Calculated properties

Formula	Symmetry	Case	Theory	Remark	Result	experiment
cubic VCrFe₄	F4̄3m, No. 216	-	SCAN	doubtful	mean density of states in a window of roughly ±0.2 eV centred on E_F 0.381 states/eV per atom; spin polarisation in the vicinity of the Fermi level 29.45 %; largest on-site spin moment 3.192 Bohr magnetons	-
In2Al3As4Sb	Imm2	on the lattice of Ga2Al3As4Sb	DFT-r2SCAN	-	Hill-averaged shear modulus G_H 34.31 GPa; Hill-averaged Young's modulus 91.55 GPa; ν_VRH 0.334; v_L (polycrystal) 5.219 km/s; v_t (polycrystal) 2.605 km/s	-
cubic Pt₇Al	Fm3̄m, No. 225	at 4 GPa	MS0	-	mean atomic volume 14.3 Å^3/atom	-
tetragonal GeO₂	I4/m, No. 87	-	DFT-r2SCAN	-	electron effective mass m* 0.34 mₑ	-
monoclinic V₂InO₆	C2/m, No. 12	-	DFT-PBEsol	-	net magnetization 0.11 Bohr magnetons per atom	-
monoclinic TaW₇	C2/m, No. 12	uniaxial [100] strain of +1.6%	TM	-	mean density of states in a window of roughly ±0.2 eV centred on E_F 0.368 states/eV per atom	-
tetragonal ZrLiGe	I4/mmm, No. 139	-	DFT-r2SCAN	-	mean atomic volume 17.8 Å^3/atom	-
trigonal NbMo₂SiC₄	P3m1, No. 156	P3m1 chemical order, 30% hetero-pairs	AM05	-	mean density of states in a window of roughly ±0.4 eV centred on E_F 0.538 states/eV per atom	-
rhombohedral Hf₃Cr₂C₄N	R3m, No. 160	-	rMS-RPBEl	doubtful: the result may owe much to the strain of another method's geometry	net magnetization 0.39 Bohr magnetons per atom	-
tetragonal VNi₆Si	P4/mmm, No. 123	uniaxial ε_[100] = +1.6%, ε_⊥ = 0	DFT-r2SCAN	-	theoretical band-gap energy 0.00 eV	-
cubic CO₂	Pa3̄, No. 205	uniaxial ε_[110] = +3%, ε_⊥ = 0	r²SCAN+D3(BJ)	doubtful	hole eff. mass (directional harmonic avg.) 4.396 mₑ	-
tetragonal Hf₂MoCo₆Al₃	P4/mmm, No. 123	lattice fixed to that of Ti₂MoCo₆Al₃	mBEEF	-	mean density of states in a window of roughly ±0.4 eV centred on E_F 0.457 states/eV per atom; spin polarisation in the vicinity of the Fermi level 23.31 %; largest on-site spin moment 1.253 Bohr magnetons	-
tetragonal TiCoNi₂Ge₂	P4mm, No. 99	-	DFT-HSE06	doubtful	C11 -77.14 GPa; C12 331.1 GPa; C13 102.6 GPa; C33 267.7 GPa; C44 48.51 GPa	-
tetragonal Fe₇Pt	I4/mmm, No. 139	-	DFT (LDA)	-	net magnetization 2.07 Bohr magnetons per atom	-
monoclinic Sc₄AsSe₄	C2/m, No. 12	-	DFT-HSE06	-	theoretical band-gap energy 0.00 eV	-
Mo4Mn5CrCo2	C2/m	-	SevenNet-l3i5 (machine-learned potential)	without LO-TO splitting	maximum zone-center phonon frequency (no LO-TO splitting) 322 cm⁻¹	-
cubic HfFe₄Co	F4̄3m, No. 216	-	DFT-r2SCAN	-	bulk modulus B 169 GPa	-
orthorhombic VFe₃PtNi	Pmm2, No. 25	at 2.5 GPa	DFT-PBEsol	doubtful	mean atomic volume 11.8 Å^3/atom	-
C24H20O4	P21/c	at 2 GPa	r²SCAN+D3(BJ)	-	lattice parameter a 11.53 Å; lattice parameter b 4.687 Å; c 17.61 Å; volumetric mass density 1.591 g/cm3; nearest-neighbor distance averaged over all atoms 1.157 Å; minimum first-shell coordination distance d_min of O 1.235 Å	C24H20O4 (P21/c): a = 9.172, b = 6.048, c = 9.545 Å (290 K, synchrotron powder XRD, on the paper's own axes)
trigonal In₂O	P3̄m1, No. 164	-	DFT-r2SCAN	-	ΔH_f -0.77 eV per atom	-
monoclinic Pd₄AuCuSn₄	Pm, No. 6	-	DFT-r2SCAN	-	mean atomic volume 18.9 Å^3/atom	-
Nb3MoRu2	P4/mmm	+2% biaxial strain in the (001) plane	revTPSS	doubtful	mean density of states in a window of roughly ±0.2 eV centred on E_F 0.830 states/eV per atom	-
cadmoselite (CdSe)	-	uniaxial [11̄00] strain of +1.2%	mBJ	-	hole eff. mass (directional harmonic avg.) 0.511 mₑ	unstrained CdSe (P63mc): hole mass 0.6 m_e
orthorhombic MnFePt₂Ni₄	Pmm2, No. 25	-	optPBE-vdW	doubtful: it includes the strain energy of another functional's geometry	ΔH_f -0.16 eV per atom	-